compound & symmetry & system & theory & remark & result & expt. \\
\hline
cinnabar (HgS) & P3221 & - & rev-vdW-DF2 & - & volume 24.6 Å³/atom & volume 23.55 Å³/atom (diffraction) \\
Y$_{5}$N & R$\bar{3}$m, no. 166 & - & LDA & - & volume 24.6 Å³/atom & - \\
La$_{2}$Sb & I4/mmm, no. 139 & +2.4% (001) biaxial strain & PET-OMat-S (machine-learned potential) & - & energy relative to the unstrained cell 8.610 meV/atom; mean in-plane stress, positive in tension 1.669 GPa & - \\
Sr$_{3}$CaZr$_{4}$O$_{12}$ & P$\bar{4}$2m, no. 111 & - & r2SCAN & doubtful & hole mass (harmonic mean over directions) 2.885 m_e & - \\
Ag2SnS2Te & Imm2 & - & PET-OMat-S (machine-learned potential) & - & lowest optical phonon at the zone centre (negative if imaginary) 28.04 cm⁻¹ & - \\
Ti$_{5}$Te$_{4}$ & I4/m, no. 87 & - & vdW-DF & - & density of states within about 0.2 eV of the Fermi level 0.795 states/eV per atom & - \\
Cd3SiO & Imma & - & N12 & - & density of states within about 0.2 eV of the Fermi level 0.186 states/eV per atom & - \\
Fr$_{2}$TeCl$_{6}$ & Fm$\bar{3}$m, no. 225 & +0.8% (110) biaxial strain & PET-MAD-S 1.6 (machine-learned potential) & - & volume 31.9 Å³/atom & - \\